Ga3AlO6 in P-1 / HSE06 hybrid DFT / net magnetic moment: 0.0 μB per atom
silver telluride (AgTe<sub>5</sub>) in P-1, no. 2 / optB86b-vdW / computed band gap: 0.0 eV
Cd2ZnSe2S in Cmc21 / HSE06+D3 / computed least direct gap: 2.09 eV / computed band gap with spin-orbit coupling: 2.00 eV / density: 5.41 g/cm³ / energy above competing phases: 21 meV/atom
molybdenum zinc nitride (Mo<sub>3</sub>Zn<sub>3</sub>N) in Fd-3m, no. 227 / r2SCAN meta-GGA / shear modulus: 123 GPa / Young's modulus: 315 GPa
potassium manganese phosphide (K<sub>2</sub>MnP<sub>2</sub>) in Ibam, no. 72 / r2SCAN meta-GGA (remark: the magnetic order is undecided) / largest atomic moment: 3.06 μB / magnetisation: 0.25 T / size of the spin polarisation at Fermi level: 99 % / lead of parallel spins over the best other order: 3 meV per magnetic atom
CaBi2Te4 in R-3m, (0001) surface / the study of adsorption in HSE06+D4 (starting from r2SCAN+rVV10's structures) / adsorption energy of CO by HSE06+D4: -0.10 eV
silver indium sulfide (AgInS<sub>2</sub>) in Pna2<sub>1</sub>, no. 33 / DD-r2SCANH with spin-orbit coupling / computed band gap: 1.9 eV [expt.: band gap = 2.01 eV (10 K, photoluminescence)]
ErZnAsO (101) surface in P4/nmm, no. 129 / r2SCAN+rVV10 / surface energy: 1.2 J/m²
LiVP4O12·6H2O in C2/c / r2SCAN+rVV10 / density: 2.37 g/cm³ / energy above competing phases: 59 meV/atom / cohesive energy: 4.51 eV/atom
gold tantalum sulfide (AuTaS<sub>2</sub>) in P-6m2, no. 187 / r2SCAN meta-GGA / shear modulus: 51 GPa / Young's modulus: 135 GPa
thorium titanium oxide (ThTi<sub>2</sub>O<sub>6</sub>) in C2/m, no. 12 / HSE06 hybrid DFT / net magnetic moment: 0.0 μB per atom
zinc molybdenum oxide (Zn<sub>2</sub>Mo<sub>3</sub>O<sub>8</sub>) in P6<sub>3</sub>mc, no. 186 / r2SCAN meta-GGA / formation energy: -2.0 eV per atom